Calculated properties

Th2RuAl3 in P63/mmc by DFT-r2SCAN => magnetization M 0.00 Bohr magnetons per atom
transjordanite (Ni2P) by r2SCAN+rVV10 => volume 10.8 A^3/atom; vs expt.: volume 11.17 Å³/atom (diffraction)
Sc3MgGeN5 in P2/m, No. 10 by DFT-r2SCAN => volume 11.5 A^3/atom
AuRu3Sc in Pc, No. 7 by DFT-r2SCAN => computed bandgap 0.00 eV
Ir3Ru in Pm-3m, No. 221 by the RPA on the volume (on r2SCAN's orbitals) => V_RPA 14.11 A^3/atom
Mn2F5 in C2/m by r2SCAN+U => compression modulus 72 GPa
CuPd3Ni2 in P4/mmm, No. 123 by DFT-r2SCAN (remark: the magnetic order is undecided) => magnetization M 0.43 Bohr magnetons per atom
WMn3O6 in Pc, No. 7 by r2SCAN+U => calculated density 6.63 g/cm³, signed distance to the hull of all other phases (positive above) 22 meV atom⁻¹
FeRu3 in P63/mmc, (20-21) surface by DFT-r2SCAN => specific surface energy 2.77 J/m2
PtKTe3 in P21/c, No. 14, without spin polarization by DFT-r2SCAN => calculated density 6.29 g/cm³, cohesive energy Ec 3.28 eV/atom, DOS at EF 0.086 per eV per atom
Pd2CoH2 in R-3m, No. 166 by DFT-r2SCAN => largest atomic magnetic moment 1.64 Bohr magnetons, magnetization 0.00 T, modulus of the electron spin polarization P(EF) 0.00 %, energy gain of the FM state over the most stable alternative spin configuration -17 meV per magnetic atom
Ta2NO7 in P-1, No. 2 by r2SCAN+rVV10 => volume 12.4 A^3/atom
Ta2O2N in P-3, No. 147 by DFT-r2SCAN => magnetization M 0.00 Bohr magnetons per atom
Ca2Tl2O5 in Cmc21, No. 36 by DFT-r2SCAN => magnetization M 0.00 Bohr magnetons per atom
PtNi in Pmma, No. 51, (001) facet by DFT-r2SCAN => specific surface energy 1.84 J/m2
Mg3Sb2As4 in C2/m by r2SCAN+rVV10 => magnetization M 0.00 Bohr magnetons per atom
Sc5Ge2 in P4/mmm by DFT-r2SCAN => formation energy from the elements -0.59 eV/atom
Ga3Mn2 in P4/m, No. 83 by DFT-r2SCAN => formation energy from the elements -0.18 eV/atom
SrHf2CoP4 in P21/m by r2SCAN+rVV10 => formation energy from the elements -1.13 eV/atom
Cu2GeO4 in I41/a by r2SCAN+U => compression modulus 113 GPa
GeSi3 in C2/m, No. 12 by DFT-r2SCAN => formation energy from the elements 0.01 eV/atom
AuCu2Ge in Pmma, No. 51 by DFT-r2SCAN => magnetization M 0.00 Bohr magnetons per atom
Ta2CrMnN2 in P4mm, No. 99 by DFT-PBEsol => magnetization M 0.00 Bohr magnetons per atom
Fe9Si in P4/mmm, No. 123, double counting: fixed, bands: pbesol, kelvin: 600 by PBEsol+DMFT at 600 K with a fixed double counting, paramagnetic => PM-state E_gap (DMFT) 0.0 eV, largest long-time local moment (z component, paramagnetic DMFT) 2.17 Bohr magnetons, largest instantaneous local magnetic moment along one axis from DMFT 2.53 Bohr magnetons